DFT results

| formula | symmetry | case | functional | remark | result | measured |
|---|---|---|---|---|---|---|
| wakefieldite (yttrium orthovanadate) | - | (001) in-plane biaxial strain of -1.5% | HSE06 hybrid DFT | - | calculated minimum direct band gap 4.477 eV | unstrained YVO4 (I41/amd): band gap 3.8 eV |
| ceria (CeO2) | Fm-3m, no. 225 | (111)-plane biaxial strain: +1.5%, cell clamped out of plane | PET-OMat-S+D3(BJ) (machine-learned potential) | - | strain energy Es 7.130 meV per atom; average in-plane normal stress (+ tensile, − compressive) 5.470 GPa | - |
| silver aluminum sulfide | P3m1, no. 156 | - | optB88-vdW | - | volume per atom 18.8 A^3/atom | volume 18.14 Å³/atom (diffraction) |
| Rb2CdF6 | Fm-3m | - | r2SCAN+SOC | doubtful: a missing or small moment may come from starting with too little spin, or none | calculated bandgap 0.00 eV | - |
| barium strontium calcium sulfide (Ba2SrCaS4) | P2/m, no. 10 | +2.25% strain applied along the [100] axis | r2SCAN meta-GGA | - | volume per atom 29.4 A^3/atom | - |
| δ′-niobium nitride | - | +0.8% strain applied along the [0001] axis | SevenNet-l3i5 (machine-learned potential) | - | strain energy Es 0.881 meV per atom; uniaxial stress σ (positive in tension) 3.327 GPa | - |
| zinc hexafluorozirconate | R-3, no. 148 | +1.6% strain applied along the [0001] axis | r2SCAN meta-GGA | - | volume per atom 16.3 A^3/atom | - |
| francium sodium iodide (FrNa3I4) | Cmmm, no. 65 | - | PBEsol+SOC | - | calculated bandgap 2.71 eV | - |
| La2Rh4FeNiB2 | I4/mmm, no. 139 | - | DFT (PBEsol) | - | net magnetization 0.16 μB/atom | - |
| HfSnS4 | P3m1 | +4.5% uniaxial strain along [1-100], other dimensions held | r2SCAN+D3(BJ) | without LO-TO splitting | top zone-centre optical mode 345 1/cm | - |
| intermetallic Pt3Au | Cmmm, no. 65 | - | optB88-vdW | - | calculated bandgap 0.00 eV | - |
| intermetallic MgCu4Zn2Ga | P4/mmm, no. 123 | - | DFT (PBEsol) | - | heat of formation -0.10 eV per atom | - |
| lithium copper oxide (Li5CuO4) | C2/m, no. 12 | - | r2SCAN meta-GGA | - | calculated bandgap 1.39 eV | - |
| BaSr2ZnSi2O8 | P-3m1, no. 164 | (11-20)-plane biaxial strain: -2.25%, cell clamped out of plane | r2SCAN meta-GGA | - | ⟨dNN⟩ 1.826 Å; shortest O nearest-neighbour distance 1.588 Å; first-shell O bond distance (max.) 1.634 Å | - |
| Sn2PtS3Se3 | P3m1, no. 156 | - | rVV10 | without LO-TO splitting | top zone-centre optical mode 301 1/cm | - |
| WNbAs2P2 | Cm | - | PET-OMAD-S (machine-learned potential) | - | lowest ω_opt(Γ) (< 0 if imaginary) 132.8 1/cm | - |
| GaSb2O4Br | P4/mmm, no. 123 | fixed InSb2O4Br cell | r2SCAN meta-GGA | - | median optical transition energy E_med 5.846 eV | - |
| Mg2SnHg3Se3Te3 | Cm, no. 8 | fixed Mg2ZnHg3Se3Te3 cell | r2SCAN meta-GGA | - | lowest ω_opt(Γ) (< 0 if imaginary) 17.11 1/cm | - |
| zirconium aluminum nitride (ZrAlN2) | I41/amd, no. 141 | - | PET-OMat-S (machine-learned potential) | - | lowest ω_opt(Γ) (< 0 if imaginary) 24.14 1/cm | - |
| barium titanium tin sulfide (Ba2TiSnS6) | R-3, no. 148 | - | r2SCAN meta-GGA | doubtful | mh* (harmonic average over directions) 0.530 m₀ | - |
| Li2ZrGeN2O2 | Pmm2, no. 25 | - | HSE06 hybrid DFT | doubtful: it includes the strain energy of another functional's geometry | E_mix (ref. LiGeNO and LiZrNO, both Pmmn) 124.0 meV per atom | - |
| Cu2ZnSnSe3Te | Cm, no. 8 | - | HSE06 hybrid DFT | doubtful | calculated minimum direct band gap 0.581 eV | - |
| intermetallic YHfIr2Al | I-4m2, no. 119 | - | HSE06 hybrid DFT | - | DOS near EF (about ±0.2 eV) 0.537 states/eV per atom | - |
| intermetallic Pt2MgGa | P4/mmm, no. 123 | - | DFT (PBEsol) | - | heat of formation -0.72 eV per atom | - |
| anti-Ruddlesden–Popper Ca4Bi2O | - | - | HSEsol | - | calculated bandgap 1.38 eV | - |
| intermetallic HfPtNiGa | F-43m, no. 216 | - | PET-OMat-S (machine-learned potential) | - | volume per atom 15.5 A^3/atom | - |
| Hg2Mn3S2Te3 | R3m, no. 160 | - | DFT-LDA | not the ground state | net magnetization 1.48 μB/atom | - |
| molybdenum tungsten nitride (MoW2N6) | C222, no. 21 | - | r2SCAN meta-GGA | - | electron band mass 0.26 m₀ | - |
| KNa2Au3SbP | R3m, no. 160 | (0001) in-plane biaxial strain of +1.6% | HSE06 hybrid DFT | - | volume per atom 25.9 A^3/atom | - |
| TiTaWMo | Pmmm | - | PET-MAD-S 1.6 (machine-learned potential) | without LO-TO splitting | top zone-centre optical mode 259 1/cm | - |
| rock-salt scandium nitride | Fm-3m, no. 225 | (110) in-plane biaxial strain of -1.5% | optB88-vdW | - | lowest ω_opt(Γ) (< 0 if imaginary) 285.5 1/cm | - |
| Mg2Pb5S4Se3 | R3m, no. 160 | - | HSE06 hybrid DFT | - | heat of formation -0.79 eV per atom | - |